Simulation summary

DFT-PBEsol run on chalcopyrite copper indium telluride finished: average volume per atom = 29.6 Å3/atom; vs experiment: volume 29.33 Å³/atom (diffraction)
DFT-PBEsol run on Sr₂FeO₃ [Immm] finished: magnetic moment per atom = 0.43 μB/atom
DFT-r2SCAN run on La₂InSi [Amm2] finished: ρ_calc = 5.910 g/cc, mean nearest-neighbor separation = 3.009 Å, cell length a = 4.282 Å, lattice constant b = 4.706 Å, c-axis lattice parameter = 11.73 Å, mean bond length between the In site and its 2 nearest neighbours = 2.762 Å
DFT-HSE06 run on tritin tetroxide [P2₁/c] finished: calculated smallest direct gap = 3.051 eV
HISS run on germanium disulfide [P3₁21], (0001) in-plane biaxial strain of +1.5% finished: calculated smallest direct gap = 3.643 eV, strain energy = 2.075 meV per atom, average in-plane stress (tensile positive) = 0.940 GPa
DFT-PBEsol run on WAlO₄ [C2/m], (001) in-plane biaxial strain of +1% finished: lowest zone-center optical phonon frequency (negative if imaginary) = 150.4 1/cm
DFT-PBEsol run on BaAu₂SnTe₄ [I222] finished: average volume per atom = 32.8 Å3/atom
DFT-r2SCAN run on tantalum diphosphide [P-1] finished: Debye temperature derived from elastic moduli = 498.9 K
DFT-r2SCAN run on BaSr₂WO₆ [C2/m] finished: me* = 0.88 m0
MS2 run on YAuZn₂Ge [I4mm] (remark: doubtful: it includes the strain energy of another functional's geometry) finished: E_form = -0.58 eV atom⁻¹
DFT-PBEsol run on ZrTiNb2N4 [Pmm2] finished: bulk modulus = 304 GPa
DFT (LDA) run on Mg₄AuCu [I422] finished: near-Fermi-level density of states (DOS, window half-width ≈ 0.2 eV) = 0.358 states/eV per atom
DFT-PBEsol run on Mg2SSe [I-42d], -3% biaxial strain in the (001) plane finished: calculated smallest direct gap = 2.890 eV
DFT-PBEsol run on Rb2PdF2Br2 [Pmm2] (remark: without LO-TO splitting) finished: highest Γ-point phonon frequency = 428 1/cm
DFT-PBEsol run on W3NbC4 [P-6m2] finished: average volume per atom = 10.5 Å3/atom
DFT-PBEsol run on barium peroxide [Immm] finished: average volume per atom = 17.8 Å3/atom; vs experiment: BaO2 (I4/mmm): volume 16.52 Å³/atom (diffraction)